- Sr₂ZnTeO₆ (No. 12): GGA-PBEsol (remark: doubtful) direction-averaged hole mass m_h (harmonic mean) 1.187 m_e
- Zr4Co7Ge6 (Im-3m): revPBE atomic volume 14.6 Å3/atom
- As₂O₃ (No. 164): MACE-MPA-0 (machine-learned potential) atomic volume 11.8 Å3/atom [measured: As2O3 (P21/c): volume = 15.30 Å³/atom (diffraction)]
- SnGe₂Si₃N₈ (No. 6), +2.4% biaxial strain in the (010) plane, other dimensions held: GGA-PBE average distance from each atom to its closest neighbor 1.815 Å, min. Sn–1NN distance 1.992 Å, maximum first-shell Sn–neighbour separation r_max 2.056 Å
- TaMo2CrN4 (P3m1), at 9 GPa: GGA-PBE (remark: doubtful) mean density of states in a window of roughly ±0.2 eV centred on E_F 0.383 states/eV per atom
- c-BP: GW (G0W0 from PBE) computed direct band gap 4.286 eV [measured: BP (F-43m): smallest direct gap = 4.25 eV (film, photo- and electroreflectance)]
- CsCl-type TiPd: GGA-PBEsol atomic volume 15.4 Å3/atom [measured: volume = 16.08 Å³/atom (diffraction)]
- CaCu5-type LaNi₅: PET-OMat-S (machine-learned potential) atomic volume 14.2 Å3/atom [measured: volume = 14.46 Å³/atom (diffraction)]
- BaTeF6 (Fdd2), -2% uniaxial strain along [010]: r²SCAN conduction-band effective mass 3.44 m_e
- SnPtS₄, nanosheet, +2% biaxial strain in its plane: GGA-PBE ΔE vs. the undeformed cell 8.454 meV atom⁻¹, mean normal membrane stress (tension positive) 1.823 N/m
- TiSiO₄ (No. 164): MACE-MPA-0 (machine-learned potential) wavenumber of the lowest-lying optical phonon at the Brillouin zone centre (negative if imaginary) -189.2 1/cm
- HfF₂Br₂ (No. 65): HSE06@PBE computed direct band gap 4.051 eV
- VC (No. 225), on the lattice of TaC: GGA-PBE average distance from each atom to its closest neighbor 2.238 Å, mean distance between the vanadium site and the 6 closest atoms 2.238 Å
- SnO (No. 64), started as Cmce (form 1): r2SCAN+rVV10 enthalpy of formation -1.30 eV/atom [measured: SnO (tetragonal, P4/nmm): formation enthalpy = -286 kJ/mol]
- Be₃MgO₄ (No. 121): revPBE conduction-band effective mass 0.45 m_e
- SrPbO3 (Pm-3m): SevenNet-0 (machine-learned potential) (remark: without LO-TO splitting) top zone-centre optical mode 569 1/cm
- orthorhombic LuCrO₃, +3% biaxial strain in the (001) plane: GGA-PBEsol (remark: not the ground state; doubtful) ΔE vs. the undeformed cell 20.00 meV atom⁻¹
- ordered Ga₀.₅Al₀.₅P (No. 160): GGA-PBEsol (remark: without LO-TO splitting) top zone-centre optical mode 437 1/cm
- Bi₂S₃, nanosheet: LDA E_vac − E_CBM 5.54 eV
- ZrTa₂C₃ (No. 12), +2.25% biaxial strain in the (001) plane, other dimensions held: MACE-MPA-0 (machine-learned potential) ΔE vs. the undeformed cell 28.94 meV atom⁻¹, ⟨σ_∥⟩ (tension positive) 16.73 GPa
- CdZn₅S₆ (No. 156), at 1.5 GPa: PBE+D3(BJ) atomic volume 19.8 Å3/atom
- BaCaZr₂O₆ (No. 121): MS2 atomic volume 13.9 Å3/atom
- TlCl (No. 216): LDA atomic volume 41.2 Å3/atom [measured: TlCl (Pm-3m): volume = 29.68 Å³/atom (diffraction)]
- β1-Ni₃Si: PW91 bulk elastic modulus 234 GPa
- Ca₂Cr₂GeO₇ (No. 113): PBE+U atomic volume 14.0 Å3/atom
- Cd₂SeSO₈ (No. 38), +0.8% biaxial strain in the (001) plane: CHGNet 0.3.0+D3(BJ) (machine-learned potential) atomic volume 13.8 Å3/atom
- ordered Sn₀.₅Ge₀.₅O₂ (No. 216): r²SCAN atomic volume 24.6 Å3/atom
- CuO (No. 186): LDA mean density of states in a window of roughly ±0.2 eV centred on E_F 1.107 states/eV per atom
- In₂PN (No. 115): GGA-PBE (remark: without LO-TO splitting) top zone-centre optical mode 417 1/cm
- ZrCd₃ (No. 139): r²SCAN mean density of states in a window of roughly ±0.2 eV centred on E_F 0.435 states/eV per atom
- In₂Ga₂AlN₅ (No. 160), +2% uniaxial strain along [11-20]: PET-OMat-S (machine-learned potential) atomic volume 10.9 Å3/atom
- Mn6PtNiN2 (P4/mmm), -1.2% biaxial strain in the (001) plane: LDA (remark: doubtful) ΔE vs. the undeformed cell 6.960 meV atom⁻¹